Calculated properties

Sr2Bi2O4BrCl (space group Amm2), biaxial ε∥ = -1.5%, (001) plane
functional: GGA-PBE
longest Sr bond length in the first coordination shell: 2.491 Å
strain component in the direction normal to (001): 1.186 %

Ba2S3 (space group I4_1md), uniaxially strained by +1.5% along [001]
functional: vdW-DF-cx
hole conductivity effective mass (directional harmonic mean): 1.279 m0
strain energy: 1.166 meV atom⁻¹
uniaxial tensile stress (negative in compression): 0.893 GPa

NaCaNiF6 (space group P-31c)
functional: r2SCAN meta-GGA
maximum atom-resolved spin moment: 2.220 Bohr magnetons

TaWO4 (space group Cmmm)
functional: GGA-PBE
DOS within ~0.2 eV of EF: 0.439 states/eV per atom

ordered GeS0.25Se0.75 (space group Pmm2), pressurized to 1.5 GPa
functional: B3PW91
computed band gap: 1.2 eV
measured: GeS0.25Se0.75 (alloy, Pnma): band gap = 1.27 eV (nanostructure, diffuse reflectance)

La2YLuO6 (space group P3m1)
functional: GGA-PBE
average volume per atom: 15 Å³/atom

Sr3PbTi2O9 (space group P4/mmm)
functional: GGA-PBE
heat of formation: -2.6 eV per atom

Sn2GeSe6, sheet, +3% biaxial strain in its plane
functional: PET-OMat-S (machine-learned potential)
lowest zone-center optical phonon frequency (negative if imaginary): 53.19 cm⁻¹

Hf3S4Se2 (space group P-3m1), +2% biaxial strain in (0001), no Poisson relaxation
functional: HSE06 hybrid DFT
computed band gap: 1.1 eV

ZrAl (space group P4/mmm), +0.8% uniaxial strain along [001]
functional: r2SCAN meta-GGA
average volume per atom: 19 Å³/atom

SnSi3C2Ge2 (space group Cm), uniaxially strained by +2% along [001]
functional: SevenNet-l3i5 (machine-learned potential)
remark: doubtful: it relaxed to a cell whose proportions differ from the given one's by over 8%
average volume per atom: 17 Å³/atom

TiRuIrAl (space group P4mm), pressurized to 9 GPa
functional: PET-OMat-S+D3(BJ) (machine-learned potential)
lowest zone-center optical phonon frequency (negative if imaginary): 156.8 cm⁻¹

Ag5NiSn2 (space group Pmm2)
functional: DFT-LDA
cell length a: 4.588 Å
b-axis lattice constant: 5.680 Å
unit-cell parameter c: 5.103 Å
density ρ: 10.43 g/cc
mean nearest-neighbor separation: 2.767 Å
shortest Sn–neighbor distance in the first coordination shell: 2.690 Å

FeCo2Ni (space group Pmmm)
functional: PET-OMat-S (machine-learned potential)
incompressibility: 174 GPa

wurtzite GaP
functional: GGA-PBEsol
conduction-band effective mass: 0.18 m0
measured: GaP (F-43m): electron mass = 0.25 m_e (n-type, cyclotron mass, B along [100], pulsed-field cyclotron resonance)

Sb2Se2Te, 2D form, strained +4.5% along both in-plane axes
functional: GGA-PBEsol
remark: doubtful
IP: 5.2 eV

α-Zr
functional: PET-OMAD-S (machine-learned potential)
lowest zone-center optical phonon frequency (negative if imaginary): 66.94 cm⁻¹

BaNiO3-type BaTiS3, pressurized to 6 GPa
functional: DFT-LDA
average volume per atom: 20 Å³/atom
measured: BaTiS3 (P63/mmc) at ambient pressure: volume = 22.92 Å³/atom (diffraction)

VSe2 (space group P-3m1), at 3 GPa
functional: DFT-LDA
average volume per atom: 18 Å³/atom

Ag2CuIn3Sn2 (space group Pm)
functional: GGA-PBE
average volume per atom: 23 Å³/atom

RuPt (space group R-3m)
functional: GGA-PBEsol
average volume per atom: 14 Å³/atom

ordered Ge1.5Sn1.5N4 (space group P-6)
functional: GGA-PBE
conduction-band effective mass: 0.15 m0

ordered W0.875Mo0.125 (space group C2/m), +1.6% [010] uniaxial strain, lateral dimensions fixed
functional: EAM (force field)
strain energy: 6.220 meV atom⁻¹
uniaxial tensile stress (negative in compression): 7.749 GPa

ordered Cs0.5Rb0.5Br (space group R-3m)
functional: PET-MAD-S 1.6 (machine-learned potential)
heat of formation: -2.1 eV per atom

BaCaPd4Bi4 (space group I4/mmm)
functional: GGA-PBEsol
heat of formation: -0.4 eV per atom

BaFe2P3 (space group P-1)
functional: GGA-PBE
maximum atom-resolved spin moment: 2.010 Bohr magnetons

B8N6PAs (space group Pmm2), at 3 GPa
functional: PBE+D3(BJ)
average volume per atom: 10 Å³/atom

InAlPBi (space group R3m)
functional: MACE-MPA-0 (machine-learned potential)
lowest zone-center optical phonon frequency (negative if imaginary): 47.79 cm⁻¹

ordered Hf0.5Zr0.5O2 (space group P-4m2), biaxial ε∥ = -1.2%, (001) plane
functional: BLYP
strain energy: 5.882 meV atom⁻¹
average in-plane stress (tensile positive): -6.415 GPa

HfZrSi2O8 (space group Pmmm), fixed HfTiSi2O8 cell
functional: GGA-PBEsol
computed band gap: 1.9 eV

ordered Mo0.5W0.5Se2, 2D form
functional: PW91
IP: 5.3 eV

ordered Ta0.5Nb0.5O2 (space group Pmmm)
functional: GGA-PBEsol
incompressibility: 262 GPa